Q: What does r²SCAN give for Mo3AlC2 MAX phase?
A: The volume per atom is 12 A^3/atom.

Q: What does GGA-PBE give for AuNiPdSn [P3m1] (under biaxial strain of -2% in the (11-20) plane)?
A: The volume per atom is 19 A^3/atom.

Task: estimate the GGA-PBE result for InGa2AlO6 [Cm] (under an applied pressure of 12 GPa).
Answer: volume per atom 10 A^3/atom

Q: What does r2SCAN+D3(BJ)-ATM give for Ca3Ag3AsP2 [P3]?
A: The volume per atom is 20 A^3/atom.

Q: What does GGA-PBEsol give for Al6P5As [P3m1] (under an applied pressure of 2 GPa)?
A: The volume per atom is 20 A^3/atom.

Q: What does GGA-PBE give for K2GeBr6 [P4/mnc]?
A: The volume per atom is 33 A^3/atom.

Q: What does PBEsol+D3(BJ) give for ZnSnN2 [R3m]?
A: The volume per atom is 13 A^3/atom.

Task: estimate the SevenNet-l3i5 (machine-learned potential) result for KFeSe2 [C2/c] (+1% biaxial strain in the (001) plane).
Answer: volume per atom 28 A^3/atom

Q: What does GGA-PBE give for In3Ga5Sb8 [P3m1]?
A: The volume per atom is 32 A^3/atom.

When unstrained Cu2SnS3 (Cc) is measured, the volume is 20.06 Å³/atom (293 K, diffraction).
Task: estimate the GGA-PBEsol result for dicopper tin trisulfide [Cm] (uniaxially strained by +2% along [100]).
Answer: volume per atom 20 A^3/atom

Q: What does MACE-MPA-0 (machine-learned potential) give for ScGaGeSiO7 [P1] (-2% biaxial strain in the (001) plane)?
A: The volume per atom is 11 A^3/atom.

Q: What does GGA-PBEsol give for Sr2AlBiO6 [Fm-3m] (under an applied pressure of 9 GPa)?
A: The volume per atom is 12 A^3/atom.

When SiO2 (P6222) is measured, the volume is 13.23 Å³/atom (diffraction).
Q: What does GGA-PBEsol give for high quartz (silica)?
A: The volume per atom is 14 A^3/atom.

Task: estimate the GGA-PBEsol result for HfTiO4 [Pc].
Answer: volume per atom 11 A^3/atom

Q: What does rev-vdW-DF2 give for W3MoS5Se3 [Pm] (under an applied pressure of 8 GPa)?
A: The volume per atom is 17 A^3/atom.

Experimentally, Sc2O3 (Ia-3) at ambient pressure has a volume of 11.92 Å³/atom (diffraction).
Q: What does GGA-PBEsol give for scandium oxide [R-3c] (under an applied pressure of 4 GPa)?
A: The volume per atom is 11 A^3/atom.

Q: What does PET-OMat-S (machine-learned potential) give for diniobium carbide [R-3m]?
A: The volume per atom is 14 A^3/atom.

Task: estimate the GFN1-xTB (tight binding) result for SnGe9Si2 [P3m1] (-1.2% biaxial strain in the (0001) plane).
Answer: volume per atom 24 A^3/atom

Task: estimate the PET-OMAD-S (machine-learned potential) result for Pt3PdGe2Si2 [Pm] (+1.6% uniaxial strain along [100]).
Answer: volume per atom 16 A^3/atom

When unstrained Li2PtGa (F-43m) is measured, the volume is 13.97 Å³/atom (diffraction).
Task: estimate the SevenNet-l3i5 (machine-learned potential) result for Li2PtGa [F-43m] (-1.5% biaxial strain in the (110) plane).
Answer: volume per atom 14 A^3/atom

Q: What does GGA-PBEsol give for VTaSi2 [Pmm2]?
A: The volume per atom is 14 A^3/atom.

Task: estimate the rigid-ion Morse (force field) result for ZrTiO4 [P-4m2] (at 5 GPa).
Answer: volume per atom 11 A^3/atom

Experimentally, AuBr (P42/ncm) has a volume of 28.02 Å³/atom (diffraction).
Q: What does rev-vdW-DF2 give for gold(I) bromide [P42/ncm]?
A: The volume per atom is 28 A^3/atom.

Task: estimate the r²SCAN result for Al2Mn [Fm-3m].
Answer: volume per atom 18 A^3/atom

When La3NbO7 (Cmcm) is measured, the volume is 15.01 Å³/atom (diffraction).
Task: estimate the PET-MAD-S 1.6 (machine-learned potential) result for La3NbO7 [Cmcm].
Answer: volume per atom 15 A^3/atom

Q: What does AM05 give for SrGaAl2As [P3m1]?
A: The volume per atom is 23 A^3/atom.

Task: estimate the vdW-DF2 result for In4PSb3 [P3m1] (under biaxial strain of +0.8% in the (0001) plane).
Answer: volume per atom 38 A^3/atom

Q: What does r²SCAN give for TaPdGe [P4/nmm]?
A: The volume per atom is 17 A^3/atom.

Q: What does rVV10 give for BaCaTi2O6 [P4/mmm]?
A: The volume per atom is 12 A^3/atom.

Q: What does WC give for ZnSiTe3 [R3c]?
A: The volume per atom is 26 A^3/atom.

Task: estimate the GGA-PBEsol result for MoOS [P4/nmm].
Answer: volume per atom 14 A^3/atom

Q: What does MACE-MPA-0 (machine-learned potential) give for SiGe [P21/m] (under biaxial strain of +2% in the (001) plane)?
A: The volume per atom is 22 A^3/atom.